Simulation summary

GGA-PBEsol run on YCuMnGe2 (space group I-4m2), +1.5% uniaxial strain along [110] finished: computed band gap = 0.0 eV
r²SCAN-L run on CaTiNiAs2 (space group I-4m2, No. 119) finished: volume = 19 Å³/atom
vdW-DF-cx run on strontium yttrium niobate (Sr2YNbO6) (space group C2/m, No. 12) (remark: doubtful) finished: hole mass (harmonic mean over directions) = 2.391 m_e
GGA-PBEsol run on Pb5Si7 (space group P3m1, No. 156) (remark: without LO-TO splitting) finished: highest zone-center phonon = 446 cm-1
SevenNet-0 (machine-learned potential) run on NbAu4 (space group Fmmm, No. 69) (remark: doubtful: it relaxed to a cell whose proportions differ from the given one's by over 8%) finished: highest zone-centre vibration of the computed cell = 174.4 cm⁻¹
MACE-MPA-0+D3(BJ) (machine-learned potential) run on CuC4N2H4Cl2 (space group C2/m, No. 12), at 3 gigapascals finished: volume = 11 Å³/atom [measured: CuC4N2H4Cl2 (C2/m) at ambient pressure: volume = 11.66 Å³/atom (293 K, diffraction)]
GGA-PBEsol run on ordered AlAs0.75Sb0.25 (space group P-4m2, No. 115) (remark: without LO-TO splitting) finished: highest zone-center phonon = 371 cm-1
r²SCAN run on ZrNiSi4 (space group R-3m, No. 166) finished: elastic constant C33 = 295.8 GPa, elastic constant C44 = 94.63 GPa, Poisson's ratio (Hill average) = 0.263, longitudinal speed of sound in a polycrystal = 7.238 km/s, transverse speed of sound in a polycrystal = 4.104 km/s, elastic Debye temperature = 543.6 K
B3PW91 run on Ba2LaRuO6 (space group P-1), at 4 GPa (remark: not the ground state) finished: largest spin moment on one atom = 2.135 μB [measured: Ba2LaRuO6 (P-1) at ambient pressure: ordered moment = 1.96 μB (powder, for Ru, neutron diffraction)]
HSE06+D3(BJ) run on Ga3Al3Te2SeS3 (space group P31m, No. 157) finished: computed band gap = 1.7 eV
GGA-PBEsol run on PbCd3S4 (space group I-42m, No. 121) finished: bulk modulus = 54 GPa
rev-vdW-DF2 run on Cs2AuAs (space group Cmcm) finished: hole mass (harmonic mean over directions) = 0.835 m_e
HSE run on Pb3Ge7 (space group R3m, No. 160) finished: computed band gap = 0.0 eV
DSH run on InGaP2 (space group P3m1), -1.5% uniaxial strain along [1-100] finished: computed smallest direct gap = 1.522 eV [measured: unstrained Ga0.5In0.5P (alloy, F-43m): band gap = 1.98 eV]
r²SCAN run on BaRuF6 (space group R-3m, No. 166) finished: volume = 15 Å³/atom
HSEsol run on wurtzite ZnSe (space group P63mc), +2% uniaxial strain along [1-100] finished: computed smallest direct gap = 2.235 eV [measured: unstrained ZnSe (wurtzite, P63mc): band gap = 2.8 eV]
HSE run on HfFe5 (space group F-43m, No. 216) finished: elastic constant C44 = 90.42 GPa, largest spin moment on one atom = 3.165 μB, Poisson's ratio (Hill average) = 0.263, longitudinal speed of sound in a polycrystal = 5.416 km/s, transverse speed of sound in a polycrystal = 3.073 km/s, elastic Debye temperature = 423.5 K
LDA run on hcp silver (space group P63/mmc, No. 194) (remark: without LO-TO splitting) finished: highest zone-center phonon = 182 cm-1
PBEsol+D3(BJ) run on C5N4 (space group R3c) finished: volume = 13 Å³/atom
WC run on Ra2ZnF6 (space group P-3m1, No. 164) (remark: doubtful) finished: hole mass (harmonic mean over directions) = 3.211 m_e
TASK run on ordered In0.5Al0.5N (space group P-4m2, No. 115), at 6 gigapascals finished: computed band gap = 2.3 eV [measured: In0.5Al0.5N (alloy, wurtzite, P63mc): optical gap = 2.56 eV (film, sputtered on sapphire, degenerate n-type 10^20-10^21 cm-3, Burstein-Moss shifted)]
HSE12 run on Al3Ga2PAs4 (space group Imm2, No. 44) finished: computed smallest direct gap = 2.342 eV
r²SCAN run on WGe (space group P213, No. 198) finished: lowest optical phonon at the zone centre (negative if imaginary) = 82.41 cm⁻¹
r²SCAN run on V2In (space group I4/mmm, No. 139), under uniaxial strain of +3% in the [001] direction finished: volume = 16 Å³/atom
GGA-PBEsol run on SnHfSi2O8 (space group C2/m, No. 12) (remark: without LO-TO splitting) finished: highest zone-center phonon = 842 cm-1
HSE run on PtCu3 (space group Pm-3m), +2.4% biaxial strain in the (001) plane finished: computed band gap = 0.0 eV [measured: unstrained PtCu3 (ordered L1_2, Pm-3m): band gap = 0 eV (metallic, no gap)]
GGA-PBEsol run on B3Al3P2Sb4 (space group P3m1, No. 156) finished: volume = 19 Å³/atom
PBEsol+DMFT run on Pd4Au (space group C2/m, No. 12) finished: largest lasting moment of a d shell in the paramagnet = 0.149 μB, largest instantaneous moment of a d shell = 0.734 μB, mass enhancement of the quasiparticles = 1.263
DD-RSH-CAM run on Mg4InGaAs2N8 (space group Pm), on the lattice of Mg4InGaSb2N8 finished: computed smallest direct gap = 3.283 eV
PET-OMAD-S (machine-learned potential) run on InAl2P2Sb (space group P3m1, No. 156) finished: lowest optical phonon at the zone centre (negative if imaginary) = 58.40 cm⁻¹
SOGGA run on trigonal barium disilicide (space group P-3m1, No. 164), +1.5% equibiaxial strain in (10-10) (remark: without LO-TO splitting) finished: highest zone-center phonon = 426 cm-1 [measured: BaSi2 (orthorhombic, Pnma): highest zone-centre phonon = 486 cm⁻¹ (film, Raman microscopy)]
r²SCAN+D3(BJ) run on B2BrI5 (space group Pm), at 4 GPa finished: lowest optical phonon at the zone centre (negative if imaginary) = 46.26 cm⁻¹